Computed values

formula; symmetry; system; expt.; method; result
wurtz-kesterite SnZnLi2Se4; -; r²SCAN-relaxed geometry; band gap = 2.0 eV (monoclinic); G0W0@r2SCAN, plus r2SCAN's shift by spin-orbit coupling; calculated E_g 3.01 eV
1T-titanium diselenide; P-3m1; -; a = 3.535, c = 6.004 Å (octahedral); r2SCAN+rVV10; "a-axis length 3.543 Å; unit cell dimension c 6.083 Å"
Laves phase Bi2Cs; Fd-3m; -; -; HSE06; mean atomic volume 38.7 A^3/atom
marcasite ruthenium diphosphide; -; -; volume = 14.42 Å³/atom (diffraction); revPBE; mean atomic volume 14.9 A^3/atom
wurtzite gallium nitride; P6_3mc; r²SCAN-relaxed geometry; band gap = 3.4 eV (wurtzite, optical); HISS; calculated E_g 4.05 eV
PrB6 (praseodymium hexaboride); Pm-3m; -; volume = 10.00 Å³/atom (diffraction); PBEsol; mean atomic volume 10.0 A^3/atom
full-Heusler FeCo2Si; -; -; a = 5.66 Å (full-Heusler L2_1); HSE06+D3; a-axis length 5.548 Å
chalcopyrite copper aluminum disulfide; -; -; -; r2SCAN+D4; formation energy from the elements -0.97 eV/atom
HgBa2S5; Pnma; using the r2SCAN-rVV10 relaxed structure; -; HISS; calculated E_g 3.13 eV
tetragonal barium peroxide; -; -; -; r2SCANh; calculated E_g 3.50 eV
Fe4O5; Cmcm; -; -; HSE06; "spin moment per Fe atom 3.89 μB; spin moment per O atom 0.20 μB"
beta-gallium(III) selenide; Cc; -; a = 6.661, b = 11.652, c = 6.649 Å (X-ray powder diffraction, on the paper's own axes); RPBE; "a-axis length 6.950 Å; b-axis lattice constant 12.310 Å; unit cell dimension c 6.872 Å; beta 108.29 deg"